1. orthorhombic Y2Ni4Ga3 (space group Cmce): r2SCAN cell volume per atom 15 Å³ per atom
2. hexagonal MnRu3 (space group P63/mmc): r2SCAN cell volume per atom 13 Å³ per atom
3. triclinic Ba2V2O7 (space group P-1): r²SCAN+U cell volume per atom 16 Å³ per atom
4. rhombohedral PdCu6 (space group R-3m): r2SCAN cell volume per atom 12 Å³ per atom
5. NdMnO3 (space group Pnma): HSE06 cell volume per atom 12 Å³ per atom; vs measured: volume = 11.67 Å³/atom (323 K, diffraction)
6. monoclinic BiNb15N20 (space group Cm): r2SCAN cell volume per atom 12 Å³ per atom
7. monoclinic K2ZrTe3 (space group P21/c): r²SCAN+rVV10 cell volume per atom 36 Å³ per atom
8. orthorhombic HoTcAl (space group Imma): PBEsol cell volume per atom 18 Å³ per atom
9. Bi2SbTe3 (space group P-3m1): r²SCAN+rVV10 cell volume per atom 34 Å³ per atom
10. monoclinic As2Se6S (space group C2/m): r²SCAN+D4 cell volume per atom 23 Å³ per atom
11. orthorhombic Rb2HgTe2 (space group Ibam): optB86b-vdW cell volume per atom 41 Å³ per atom
12. rhombohedral Ca8Pt7SnF48 (space group R-3): r²SCAN0 cell volume per atom 15 Å³ per atom